First-principles data

rhombohedral LaOs3IrSb12 (#148), temperature: 300 by Boltzmann equation in r2SCAN => directionally averaged lattice thermal conductivity κ_L at 300 K from the r2SCAN phonon BTE 1.99 W/mK, lattice contribution to the thermal conductivity along the least conducting axis at 300 K, calculated by solving the BTE with the r²SCAN functional 1.95 W/mK, ratio of κ_L in the most conductive direction to that in the least conductive at 300 K (Boltzmann transport, r²SCAN) 1.03, mean relative phonon linewidth at 300 K (r2SCAN) 1.5 %, fraction of the phonon thermal conductivity carried by interband tunneling at 300 K (r2SCAN BTE) 8.82 %
orthorhombic PtIr2TeSe5 (#62), temperature: 300 by Boltzmann equation in r2SCAN => directionally averaged lattice thermal conductivity κ_L at 300 K from the r2SCAN phonon BTE 14.58 W/mK, lattice thermal conductivity along the least conductive direction at 300 K (r2SCAN) 5.04 W/mK, ratio of the largest to the smallest principal lattice thermal conductivity at 300 K calculated with r2SCAN 6.1, mean relative phonon linewidth at 300 K (r2SCAN) 0.3 %, fraction of the phonon thermal conductivity carried by interband tunneling at 300 K (r2SCAN BTE) 1.17 %
triclinic Pb7Bi4Te13 (#2), temperature: 300 by Boltzmann equation in r2SCAN+rVV10 => directionally averaged lattice thermal conductivity κ_L at 300 K from the r2SCAN phonon BTE 0.65 W/mK, lattice contribution to the thermal conductivity along the least conducting axis at 300 K, calculated by solving the BTE with the r²SCAN functional 0.59 W/mK, ratio of κ_L in the most conductive direction to that in the least conductive at 300 K (Boltzmann transport, r²SCAN) 1.25, mean fractional phonon linewidth at T = 300 K from r²SCAN Boltzmann transport calculations 5.05 %, fraction of the phonon thermal conductivity carried by interband tunneling at 300 K (r2SCAN BTE) 36.67 %
monoclinic GaPON2 (#9), temperature: 300, grain: 20 by Boltzmann equation in r2SCAN => directionally averaged lattice thermal conductivity κ_L at 300 K from the r2SCAN phonon BTE 25.19 W/mK, lattice contribution to the thermal conductivity along the least conducting axis at 300 K, calculated by solving the BTE with the r²SCAN functional 20.31 W/mK, ratio of κ_L in the most conductive direction to that in the least conductive at 300 K (Boltzmann transport, r²SCAN) 1.48, mean fractional phonon linewidth at T = 300 K from r²SCAN Boltzmann transport calculations 0.84 %, fraction of the phonon thermal conductivity carried by interband tunneling at 300 K (r2SCAN BTE) 0.39 %, r²SCAN κ_l,avg at T = 300 K and grain size d = 20 nm 5 W/mK
monoclinic As2TeO8 (#12), temperature: 300 by Boltzmann equation in r2SCAN+rVV10 => directionally averaged lattice thermal conductivity κ_L at 300 K from the r2SCAN phonon BTE 15.81 W/mK, minimum over directions of the lattice thermal conductivity (LTC) at 300 K using r²SCAN with a dispersion correction 2.64 W/mK, ratio of κ_L in the most conductive direction to that in the least conductive at 300 K (Boltzmann transport, r²SCAN) 8.84, mode-averaged phonon linewidth normalized by frequency at 300 K in r2SCAN with van der Waals corrections 1.7 %, fraction of the phonon thermal conductivity carried by interband tunneling at 300 K (r2SCAN BTE) 2.00 %
orthorhombic Ca2LuInTe4 (#65), temperature: 300 by Boltzmann equation in r2SCAN => directionally averaged lattice thermal conductivity κ_L at 300 K from the r2SCAN phonon BTE 2.46 W/mK, lattice contribution to the thermal conductivity along the least conducting axis at 300 K, calculated by solving the BTE with the r²SCAN functional 2.28 W/mK, ratio of κ_L in the most conductive direction to that in the least conductive at 300 K (Boltzmann transport, r²SCAN) 1.20, mean relative phonon linewidth at 300 K (r2SCAN) 2.2 %, fraction of the phonon thermal conductivity carried by interband tunneling at 300 K (r2SCAN BTE) 5.12 %
hafnon (hafnium(IV) silicate), temperature: 300 by Boltzmann equation in r2SCAN => directionally averaged lattice thermal conductivity κ_L at 300 K from the r2SCAN phonon BTE 20.30 W/mK, lattice contribution to the thermal conductivity along the least conducting axis at 300 K, calculated by solving the BTE with the r²SCAN functional 19.39 W/mK, ratio of κ_L in the most conductive direction to that in the least conductive at 300 K (Boltzmann transport, r²SCAN) 1.14, mean fractional phonon linewidth at T = 300 K from r²SCAN Boltzmann transport calculations 1.00 %, fraction of the phonon thermal conductivity carried by interband tunneling at 300 K (r2SCAN BTE) 1.60 %; vs lab value: thermal conductivity 11 W/(m K) (polycrystal, 295 K)
rhombohedral LiHfZrRh2CuSn2 (#160), temperature: 300 by Boltzmann equation in r2SCAN+rVV10 => directionally averaged lattice thermal conductivity κ_L at 300 K from the r2SCAN phonon BTE 2.03 W/mK, lattice contribution to the thermal conductivity along the least conducting axis at 300 K, calculated by solving the BTE with the r²SCAN functional 1.96 W/mK, ratio of κ_L in the most conductive direction to that in the least conductive at 300 K (Boltzmann transport, r²SCAN) 1.10, mean fractional phonon linewidth at T = 300 K from r²SCAN Boltzmann transport calculations 3.19 %, fraction of the phonon thermal conductivity carried by interband tunneling at 300 K (r2SCAN BTE) 12.98 %
orthorhombic NaGaSb4 (#62), temperature: 300 by Boltzmann equation in r2SCAN+rVV10 => directionally averaged lattice thermal conductivity κ_L at 300 K from the r2SCAN phonon BTE 0.79 W/mK, lattice contribution to the thermal conductivity along the least conducting axis at 300 K, calculated by solving the BTE with the r²SCAN functional 0.41 W/mK, ratio of κ_L in the most conductive direction to that in the least conductive at 300 K (Boltzmann transport, r²SCAN) 3.69, mean fractional phonon linewidth at T = 300 K from r²SCAN Boltzmann transport calculations 3.98 %, fraction of the phonon thermal conductivity carried by interband tunneling at 300 K (r2SCAN BTE) 14.33 %
trigonal KTa2Co2BiSb2 (#156), temperature: 300 by Boltzmann equation in r2SCAN => directionally averaged lattice thermal conductivity κ_L at 300 K from the r2SCAN phonon BTE 4.37 W/mK, lattice thermal conductivity along the least conductive direction at 300 K (r2SCAN) 1.35 W/mK, ratio of the largest to the smallest principal lattice thermal conductivity at 300 K calculated with r2SCAN 4.3, mean relative phonon linewidth at 300 K (r2SCAN) 0.8 %, fraction of the phonon thermal conductivity carried by interband tunneling at 300 K (r2SCAN BTE) 2.00 %
Tl2AgAl3Si3O12 (Cc), temperature: 300 by Boltzmann equation in r2SCAN => directionally averaged lattice thermal conductivity κ_L at 300 K from the r2SCAN phonon BTE 1.05 W/mK, lattice contribution to the thermal conductivity along the least conducting axis at 300 K, calculated by solving the BTE with the r²SCAN functional 0.99 W/mK, ratio of κ_L in the most conductive direction to that in the least conductive at 300 K (Boltzmann transport, r²SCAN) 1.12, mean relative phonon linewidth at 300 K (r2SCAN) 3.7 %, fraction of the phonon thermal conductivity carried by interband tunneling at 300 K (r2SCAN BTE) 46.20 %
VO(PO4) (C2), temperature: 300 by Boltzmann equation in r2SCAN => directionally averaged lattice thermal conductivity κ_L at 300 K from the r2SCAN phonon BTE 5.25 W/mK, lattice contribution to the thermal conductivity along the least conducting axis at 300 K, calculated by solving the BTE with the r²SCAN functional 2.49 W/mK, ratio of κ_L in the most conductive direction to that in the least conductive at 300 K (Boltzmann transport, r²SCAN) 2.94, mean fractional phonon linewidth at T = 300 K from r²SCAN Boltzmann transport calculations 1.65 %, fraction of the phonon thermal conductivity carried by interband tunneling at 300 K (r2SCAN BTE) 9.77 %
tetragonal NaInTe2 (#122), temperature: 300 by Boltzmann equation in r2SCAN => directionally averaged lattice thermal conductivity κ_L at 300 K from the r2SCAN phonon BTE 0.73 W/mK, lattice contribution to the thermal conductivity along the least conducting axis at 300 K, calculated by solving the BTE with the r²SCAN functional 0.71 W/mK, ratio of κ_L in the most conductive direction to that in the least conductive at 300 K (Boltzmann transport, r²SCAN) 1.04, mean relative phonon linewidth at 300 K (r2SCAN) 4.8 %, fraction of the phonon thermal conductivity carried by interband tunneling at 300 K (r2SCAN BTE) 14.87 %
rhombohedral Bi4CuRh4SnIr3Te3Se8 (#146), temperature: 300 by Boltzmann equation in r2SCAN+rVV10 => directionally averaged lattice thermal conductivity κ_L at 300 K from the r2SCAN phonon BTE 2.43 W/mK, lattice contribution to the thermal conductivity along the least conducting axis at 300 K, calculated by solving the BTE with the r²SCAN functional 2.24 W/mK, ratio of κ_L in the most conductive direction to that in the least conductive at 300 K (Boltzmann transport, r²SCAN) 1.26, mean fractional phonon linewidth at T = 300 K from r²SCAN Boltzmann transport calculations 1.65 %, fraction of the phonon thermal conductivity carried by interband tunneling at 300 K (r2SCAN BTE) 7.90 %
trigonal KYMg4Se4S2 (#164), temperature: 300 by Boltzmann equation in r2SCAN => directionally averaged lattice thermal conductivity κ_L at 300 K from the r2SCAN phonon BTE 7.44 W/mK, lattice thermal conductivity along the least conductive direction at 300 K (r2SCAN) 2.31 W/mK, ratio of the largest to the smallest principal lattice thermal conductivity at 300 K calculated with r2SCAN 4.3, mean relative phonon linewidth at 300 K (r2SCAN) 0.9 %, fraction of the phonon thermal conductivity carried by interband tunneling at 300 K (r2SCAN BTE) 2.00 %
monoclinic ZnAu2O4 (#12), temperature: 300 by Boltzmann equation in r2SCAN => directionally averaged lattice thermal conductivity κ_L at 300 K from the r2SCAN phonon BTE 10.98 W/mK, lattice contribution to the thermal conductivity along the least conducting axis at 300 K, calculated by solving the BTE with the r²SCAN functional 8.73 W/mK, ratio of κ_L in the most conductive direction to that in the least conductive at 300 K (Boltzmann transport, r²SCAN) 1.48, mean fractional phonon linewidth at T = 300 K from r²SCAN Boltzmann transport calculations 2.00 %, fraction of the phonon thermal conductivity carried by interband tunneling at 300 K (r2SCAN BTE) 3.00 %